Computed values

Within r2SCAN, BaMgCu2 [R3m] is found to have a DOS within ~0.2 eV of EF of 0.535 states/eV per atom, an average band velocity magnitude at EF of 4.898 10⁵ m/s, an unscreened plasma energy averaged over polarisation directions of 4.358 eV, a free-carrier plasma energy in the ab plane of 4.912 eV, an intraband plasma energy for polarisation parallel to the c axis of 2.953 eV and a directionally averaged resistivity–mean free path product of 16.53 10⁻¹⁶ Ω m². HfZr5Rh4Cu2 [I4mm] (+4.5% (110) biaxial strain) was studied in r²SCAN-L, where its DOS within ~0.4 eV of EF equals 0.903 states/eV per atom. Within PBEsol, Cs2AuScH6 [Cm] (remark: without LO-TO splitting) is found to have a top zone-centre optical mode of 1894 cm-1. Within SOGGA, Ta4Te5Se3 [Cm] is found to have a DOS within ~0.4 eV of EF of 0.539 states/eV per atom. Al4N3P [P3m1] (6 GPa) was studied in LDA, where its DOS within ~0.2 eV of EF equals 0.107 states/eV per atom. Within PBEsol, Sn3GeSi [R3m] (shear strain of +5.4% between the [1-100] and [0001] directions) (remark: without LO-TO splitting) is found to have a top zone-centre optical mode of 352 cm-1. Within GW (G0W0 from HSE06), elpasolite caesium silver bismuth chloride is found to have a theoretical band gap of 3.85 eV. In the lab, it shows a band gap of 2.77 eV (cubic double perovskite, powder, optical absorption). Within SG4, Ga3NAs2 [P3m1] (remark: without LO-TO splitting) is found to have a top zone-centre optical mode of 596 cm-1.